Computed values

We ran r²SCAN on AuBi3O6 [P2/m] and found that its mean Au-site bond distance (CN = 4) is 2.007 Å.

We ran HSE06 on VMo2TaSe8 [P3m1] and found that its density of electronic states g(E) within roughly 0.4 eV on either side of the Fermi level is 0.152 states/eV per atom, its spin polarization near the Fermi level is 10.51 % and its largest local spin magnetic moment μ_spin is 1.302 μB.

We ran r²SCAN on SnCdSSe [P2/m] (-1.6% biaxial strain in the (001) plane) and found that its longest Cd–neighbour distance in the first coordination sphere is 2.842 Å and its εzz (z normal to the (001) plane) is 1.626 %.

We ran PET-OMAD-S (machine-learned potential) on Re2GaC [P-6m2] and found that its K0 is 270 GPa.

When Nb8Au [I4/mmm] (+1% biaxial strain parallel to (001)) is calculated with PBEsol, the volume is 17.6 Å³ per atom.

We ran r2SCAN+D3(BJ) on CuInBr4 [C2/m] (+1.2% biaxial strain in the (100) plane) and found that its energy relative to the unstrained structure is 1.606 meV/atom and its average in-plane stress (tensile positive) is 0.845 GPa.

We ran PBEsol on Cr3Re4 [I4/mmm] and found that its volume is 13.2 Å³ per atom.

We ran LDA on CCl3F3Si [C2/m] and found that its reciprocal of the direction-averaged inverse hole effective mass is 2.074 m0.

When Sr3ZrTi2O9 [Cmmm] (external pressure of 6 GPa) is calculated with evGW@r2SCAN, the theoretical direct gap Eg,dir is 5.115 eV.

When Rb2In2As2O [C2/m] is calculated with PBEsol, the median optical excitation energy is 3.562 eV.

When FeNi7 [P-6m2] is calculated with EAM (force field) (remark: without LO-TO splitting), the highest-frequency Γ mode without LO–TO splitting is 304 cm⁻¹.

We ran vdW-DF on HfSiC2 [Pmm2] and found that its theoretical E_gap is 0.00 eV.

When Cs3AuGe4 [Pmmn] is calculated with HSE06@PBE, the theoretical E_gap is 1.31 eV.

We ran PBEsol on Sc6Co2Ru3 [Immm] and found that its Debye temperature from elastic wave velocities is 349.9 K.

We ran B3PW91 on Ga8Te5Se3 [Pm] (Pm order with 47% unlike pairs) (remark: doubtful: it includes the strain energy of another functional's geometry) and found that its total energy minus that of the Pm configuration in which 36% of pairs are unlike is -4.150 meV/atom.

We ran revTPSS on PbCdSe2 [P4/mmm] and found that its density of electronic states g(E) within roughly 0.2 eV on either side of the Fermi level is 0.512 states/eV per atom.

When Ba3GeO5 [P-43m] is calculated with r²SCAN, the ΔEf is -2.71 eV/atom.

We ran rev-vdW-DF2 on TeAs2 [P-3m1] (+1.5% uniaxial deformation along [1-100]) and found that its volume is 25.2 Å³ per atom.

We ran TM on Ti2CrRu [Fm-3m] and found that its volume is 14.3 Å³ per atom.

When KBaAs [P-62m] is calculated with r²SCAN, the elastic stiffness c33 is 54.65 GPa, the elastic stiffness c44 is 15.01 GPa, the Poisson's ratio (Voigt–Reuss–Hill average) is 0.278, the aggregate compressional wave velocity VP is 3.421 km s⁻¹, the vt (polycrystal) is 1.897 km s⁻¹ and the Debye temperature from elastic wave velocities is 192.3 K.

We ran HSE06 on Cs3MnCl5 [I4/mcm] and found that its ΔEf is -1.99 eV/atom.

We ran MACE-MPA-0 (machine-learned potential) on FeCo5Zn2 [I4/mmm] (remark: without LO-TO splitting) and found that its highest-frequency Γ mode without LO–TO splitting is 250 cm⁻¹.

When Zr2Ti2Cr3N7 [R3m] is calculated with PET-OMat-S (machine-learned potential), the ΔEf is -1.18 eV/atom.

When In6S7 [P2_1/m] is calculated with r²SCAN, the a is 9.168 Å, the cell parameter along the b axis is 3.909 Å, the c is 17.38 Å, the mass density is 4.979 g/cc, the ⟨dNN⟩ is 2.606 Å and the cell angle beta (conventional cell) is 102.0 °. Measurements on it find a = 9.088 Å (on the paper's own axes).

We ran LDA on AlHf2NbO8 [I-4m2] (remark: doubtful: it includes the strain energy of another functional's geometry) and found that its ΔEf is -3.43 eV/atom.

We ran r²SCAN on Zr2CoGe [P2_1/m] (-0.5% biaxial strain parallel to (010)) and found that its a is 5.396 Å, its cell parameter along the b axis is 3.771 Å, its c is 7.448 Å, its mass density is 7.374 g/cc, its ⟨dNN⟩ is 2.555 Å and its minimum first-shell distance around Zr is 2.623 Å.

We ran r2SCAN+D3(BJ) on C4H3N3 [Pc] and found that its volume is 10.4 Å³ per atom. Experiment gives it a volume of 10.74 Å³/atom (158 K, diffraction).

When C16H10HgN4O2 [P-1] (external pressure of 4 GPa) is calculated with rVV10, the reciprocal of the direction-averaged inverse hole effective mass is 1.215 m0.

We ran r²SCAN on pyrochlore Lu2V2O7 [Fd-3m] (spins ferromagnetic) and found that its volume is 11.1 Å³ per atom.

When Fe2Rh5Pt [I4/mmm] is calculated with MS-PBEl (remark: doubtful: it includes the strain energy of another functional's geometry), the ΔEf is -0.14 eV/atom.

We ran PBEsol on Mn4FePd3 [Pmmm] and found that its volume is 13.6 Å³ per atom.

We ran MACE-MPA-0 (machine-learned potential) on Rh3PtCu4 [P2/m] and found that its GH is 80.37 GPa, its E_VRH is 210.7 GPa, its Poisson's ratio (Voigt–Reuss–Hill average) is 0.310, its aggregate compressional wave velocity VP is 5.000 km s⁻¹, its vt (polycrystal) is 2.621 km s⁻¹ and its Debye temperature from elastic wave velocities is 367.0 K.